Benchmark for Fe2Sn (P63/mmc)

Volume. Calculations give 14.77 Å³/atom with MACE-MPA-0 (machine-learned potential) and 14.02 Å³/atom with PBEsol. Measurements give 13.45 Å³/atom (diffraction).

Lattice constant c. Calculations give 5.167 Å with PBEsol. Measurements give 5.222 Å (diffraction).

Lattice constant a. Calculations give 4.336 Å with PBEsol. Measurements give 4.224 Å (diffraction).